Computed values

compound	space group	system	theory	remark	result	experimental value
V$_5$Se$_4$	I4/m, #87	-	DFT (PBEsol)	-	unit-cell parameter a 9.189 Å; lattice parameter c 3.268 Å	-
Ga$_4$AuIr$_3$Sr$_2$	C222, #21	Ge-on-Ga substitution (Ge$_{Ga}$) (site 1 of 3), 1 of 12 replaced	r2SCAN meta-GGA	-	unit-cell parameter a 6.249 Å; b lattice parameter 6.053 Å; lattice parameter c 10.30 Å; average distance from the impurity site to the 4 nearest atoms 2.489 Å; ΔV$_{atom}$/V$_{atom}$ 0.240 %	-
W$_2$TaS$_6$	Cm, #8	-	r2SCAN+D3(BJ)	-	unit-cell parameter a 12.29 Å; b lattice parameter 3.228 Å; lattice parameter c 9.613 Å	-
Ni$_2$Ti$_{13}$	P-1, #2	Mo-on-Ti substitution (Mo$_{Ti}$) (next to 3 Ni and 11 Ti), doped with 7.69% molybdenum	r2SCAN meta-GGA	-	unit-cell parameter a 5.369 Å; b lattice parameter 7.045 Å; lattice parameter c 7.094 Å; average distance from the impurity site to the 14 nearest atoms 2.939 Å; ΔV$_{atom}$/V$_{atom}$ -0.814 %	-
Ni$_5$Rh$_4$	I4/mmm, #139	-	r2SCAN meta-GGA	-	unit-cell parameter a 7.792 Å; lattice parameter c 3.623 Å; crystal density 10.64 g/cm³; mean nearest-neighbour distance 2.552 Å; minimum distance between any two atoms 2.522 Å	-
Cu2ZnAlSe4	I-42m	Ga substituting for Al, 1 in 4	r2SCAN meta-GGA	-	unit-cell parameter a 5.516 Å; lattice parameter c 11.36 Å; average distance from the impurity site to the 4 nearest atoms 2.424 Å; ΔV$_{atom}$/V$_{atom}$ 0.069 %	-
InNaK$_2$Br$_4$	P2/m, #10	-	HSE06 hybrid DFT	-	unit-cell parameter a 7.955 Å; b lattice parameter 4.615 Å; lattice parameter c 8.063 Å	-
Mg4Pt5Al	P4/mmm	In substituting for Al, 1 in 4	r2SCAN meta-GGA	-	unit-cell parameter a 2.966 Å; lattice parameter c 17.56 Å; average distance from the impurity site to the 12 nearest atoms 2.795 Å; ΔV$_{atom}$/V$_{atom}$ 1.201 %	-
FeCo$_2$Si	Fm-3m, #225	Ge-on-Fe substitution (Ge$_{Fe}$), 1 of 8 replaced	DFT (PBEsol)	-	unit-cell parameter a 5.559 Å; average distance from the impurity site to the 8 nearest atoms 2.392 Å; ΔV$_{atom}$/V$_{atom}$ 0.502 %	-
RhCo6Pd	Amm2	-	DFT (PBEsol)	-	unit-cell parameter a 4.055 Å; b lattice parameter 5.098 Å; lattice parameter c 8.843 Å; crystal density 10.23 g/cm³; mean nearest-neighbour distance 2.459 Å; mean bond length at the Rh site for 12-fold coordination 2.548 Å	-
In$_2$Te$_3$	I4$_1$md, #109	Hg-on-In substitution (Hg$_{In}$), 1 of 12 replaced	r2SCAN meta-GGA	-	unit-cell parameter a 8.111 Å; lattice parameter c 12.77 Å; average distance from the impurity site to the 4 nearest atoms 2.889 Å; ΔV$_{atom}$/V$_{atom}$ -0.969 %	-
OsZrAs	P31m, #157	-	r2SCAN meta-GGA	-	unit-cell parameter a 6.574 Å; lattice parameter c 3.977 Å	-
wurtz-stannite FeCu$_2$SiS$_4$	-	-	r2SCAN meta-GGA	-	unit-cell parameter a 7.388 Å; b lattice parameter 6.341 Å; lattice parameter c 6.107 Å	a = 7.412, b = 6.397, c = 6.135 Å (2 K, neutron powder diffraction, on the paper's own axes)
Zr12PdIn3	P4/mmm	Ti substituting for Zr (site 3 of 5), 8.33% Ti	r2SCAN meta-GGA	-	unit-cell parameter a 4.411 Å; lattice parameter c 17.66 Å; average distance from the impurity site to the 12 nearest atoms 3.098 Å; ΔV$_{atom}$/V$_{atom}$ -1.614 %	-
Pd$_4$Mg$_3$Sb	R-3m, #166	-	r2SCAN meta-GGA	-	unit-cell parameter a 4.523 Å; lattice parameter c 22.18 Å	-
Zn$_4$AuRh$_3$	Pmmm, #47	Al-on-Zn substitution (Al$_{Zn}$) (next to 4 Au and 4 Rh), 1 of 16 replaced	r2SCAN meta-GGA	-	unit-cell parameter a 3.112 Å; b lattice parameter 4.212 Å; lattice parameter c 8.409 Å; average distance from the impurity site to the 8 nearest atoms 2.580 Å; ΔV$_{atom}$/V$_{atom}$ 0.072 %	-
PdRhSc$_2$	Immm, #71	-	r2SCAN meta-GGA	-	unit-cell parameter a 4.608 Å; b lattice parameter 4.611 Å; lattice parameter c 6.474 Å; crystal density 7.224 g/cm³; mean nearest-neighbour distance 2.816 Å; mean bond length at the Sc site for 8-fold coordination 2.816 Å	-
Ni$_7$Cr	P4/mmm, #123	Mo-on-Cr substitution (Mo$_{Cr}$), 1 of 4 replaced	DFT (PBEsol)	doubtful	unit-cell parameter a 4.930 Å; lattice parameter c 3.470 Å; average distance from the impurity site to the 12 nearest atoms 2.480 Å; ΔV$_{atom}$/V$_{atom}$ 1.363 %	-
θ-Al2O3	C2/m	-	DFT (PBEsol)	-	unit-cell parameter a 11.81 Å; b lattice parameter 2.919 Å; lattice parameter c 5.635 Å	a = 11.795, b = 2.91, c = 5.621 Å (powder, diffraction structure refinement, on the paper's own axes)
rutile GeO2	P42/mnm	P substituting for Ge, 1 in 16	r2SCAN meta-GGA	-	unit-cell parameter a 4.416 Å; lattice parameter c 2.872 Å; average distance from the impurity site to the 6 nearest atoms 1.753 Å; ΔV$_{atom}$/V$_{atom}$ 0.307 %	-
In$_3$N$_2$P	P3m1, #156	-	r2SCAN meta-GGA	-	unit-cell parameter a 3.737 Å; lattice parameter c 18.42 Å	-
V$_5$P$_3$	P6$_3$/mcm, #193	-	r2SCAN meta-GGA	-	unit-cell parameter a 6.913 Å; lattice parameter c 4.778 Å	-
NiTi$_2$	Cmcm, #63	-	r2SCAN meta-GGA	-	unit-cell parameter a 4.932 Å; b lattice parameter 8.609 Å; lattice parameter c 8.313 Å; crystal density 5.812 g/cm³; mean nearest-neighbour distance 2.485 Å; minimum distance between any two atoms 2.336 Å	-
LaIrSiN	P4/nmm	Bi-on-Ir substitution, 1 out of 8	r2SCAN meta-GGA	-	unit-cell parameter a 4.034 Å; lattice parameter c 8.347 Å; average distance from the impurity site to the 4 nearest atoms 2.636 Å; ΔV$_{atom}$/V$_{atom}$ 2.406 %	-
Sn$_3$Sr$_9$O$_2$	P-3m1, #164	Bi-on-Sn substitution (Bi$_{Sn}$) (site 2 of 2), 1 of 6 replaced	r2SCAN meta-GGA	-	unit-cell parameter a 7.387 Å; lattice parameter c 9.065 Å; average distance from the impurity site to the 12 nearest atoms 3.727 Å; ΔV$_{atom}$/V$_{atom}$ 0.121 %	-
Y$_2$C$_3$N$_6$	C2/m, #12	-	HSE06 hybrid DFT	-	unit-cell parameter a 14.30 Å; b lattice parameter 3.792 Å; lattice parameter c 5.202 Å; angle β between the conventional lattice vectors a and c 96.05 deg	-
Pb$_3$Mg$_2$S$_5$	C2/m, #12	-	r2SCAN meta-GGA	-	unit-cell parameter a 6.892 Å; b lattice parameter 3.980 Å; lattice parameter c 16.88 Å	-
CsNa2F3	Immm	S substituting for F (6-fold site), 1 in 15	DFT (PBEsol)	-	unit-cell parameter a 3.976 Å; b lattice parameter 4.584 Å; lattice parameter c 11.99 Å; average distance from the impurity site to the 2 nearest atoms 2.659 Å; ΔV$_{atom}$/V$_{atom}$ 5.358 %	-
Mg$_2$TeCl$_2$	R-3m, #166	Sb-on-Te substitution (Sb$_{Te}$), doped with 14.3% antimony	r2SCAN+D3(BJ)	-	unit-cell parameter a 3.881 Å; lattice parameter c 27.48 Å; average distance from the impurity site to the 6 nearest atoms 2.850 Å; ΔV$_{atom}$/V$_{atom}$ -0.463 %	-
HgP2	P43212	Te substituting for P (next to 2 P), 1 in 32	r2SCAN meta-GGA	-	unit-cell parameter a 5.326 Å; lattice parameter c 19.82 Å; average distance from the impurity site to the 2 nearest atoms 2.550 Å; ΔV$_{atom}$/V$_{atom}$ 1.706 %	-
Ga$_6$In$_2$AsSe$_7$	P1, #1	middle one of the dopant pairs	r2SCAN+D3(BJ)	-	unit-cell parameter a 7.709 Å; b lattice parameter 7.724 Å; lattice parameter c 16.25 Å; minimum distance between the two arsenic atoms 5.010 Å	-
Ta5W2CN6	P3m1	O substituting for N (site 3 of 6), 16.7% O	r2SCAN meta-GGA	-	unit-cell parameter a 2.930 Å; lattice parameter c 20.24 Å; average distance from the impurity site to the 6 nearest atoms 2.291 Å; ΔV$_{atom}$/V$_{atom}$ 0.498 %	-